Simulation summary

WTiAl10 in P312
functional: r2SCAN+rVV10
theoretical bandgap energy: 0.00 eV

InBiS in C2/m
functional: rev-vdW-DF2
theoretical bandgap energy: 0.46 eV

MgNbCu4 in F-43m
functional: DFT-HSE06
theoretical bandgap energy: 0.00 eV

Mg2CdZnTe4 in P-4m2
functional: WC
theoretical bandgap energy: 1.54 eV

Zn2SnSiAs4 in I-42m, (001) in-plane biaxial strain of +0.8%
functional: DFT-HSE06
theoretical bandgap energy: 0.68 eV

Sc3InN4 in Cmmm
functional: MS1
theoretical bandgap energy: 1.29 eV

LaSF in Pnma
functional: DFT-PBEsol
theoretical bandgap energy: 2.93 eV
measured: LaSF (P4/nmm): band gap = 2.71 eV (powder, diffuse reflectance)

Cd2Hg2SeSTe2 in Pm
functional: BEEF-vdW
theoretical bandgap energy: 0.00 eV

Au2SnSb in R-3m
functional: BEEF-vdW
theoretical bandgap energy: 0.00 eV

Cs2NaInBr4 in P2/m
functional: DFT-HSE06
theoretical bandgap energy: 3.54 eV

ZrMoS3Te in P3m1
functional: PBEsol+DMFT
theoretical bandgap energy: 0.00 eV

YFe2SiP in I4mm
functional: DFT (LDA)
theoretical bandgap energy: 0.00 eV

Sc2B2O4SeS in Cm
functional: DFT-PBEsol
theoretical bandgap energy: 1.76 eV

B1 beryllia
functional: PBEsol+D3(BJ)
theoretical bandgap energy: 8.29 eV
measured: BeO (wurtzite, P63mc): band gap = 10.59 eV

BeHg3S4 in I-42m, (001) in-plane biaxial strain of -1%
functional: HISS
theoretical bandgap energy: 1.86 eV

AgGaSeTe in I212121
functional: DFT-HSE06
theoretical bandgap energy: 1.29 eV

tin(IV) selenide in I-42d, under uniaxial strain of -4.5% in the [110] direction, other dimensions fixed
functional: DFT-HSE06
theoretical bandgap energy: 2.26 eV
measured: unstrained SnSe2 (phase not stated): band gap = 1.0 eV (single crystal, indirect, forbidden transitions, optical absorption)

In3GaAsSb3 in R3m
functional: HISS
theoretical bandgap energy: 0.27 eV

VCrPt4 in Pmmm, -3% uniaxial strain along [010]
functional: PBEsol+SOC
theoretical bandgap energy: 0.00 eV

Ag2NiSn in P4/mmm
functional: MS-B86bl
theoretical bandgap energy: 0.00 eV

BeGaAlTe4 in I-4
functional: HISS+SOC
theoretical bandgap energy: 1.69 eV

CaF2-type nickel disilicide, (001) in-plane biaxial strain of +2%
functional: MS-PBEl
theoretical bandgap energy: 0.00 eV

PbCdSn2Se4 in P2/m, -0.75% uniaxial strain along [100]
functional: DFT-HSE06
theoretical bandgap energy: 0.00 eV

infinite-layer CaCuO2, +0.75% axial strain in the [110] direction
functional: DFT-HSE06
theoretical bandgap energy: 0.00 eV
measured: unstrained CaCuO2 (P4/mmm): band gap = 1.5 eV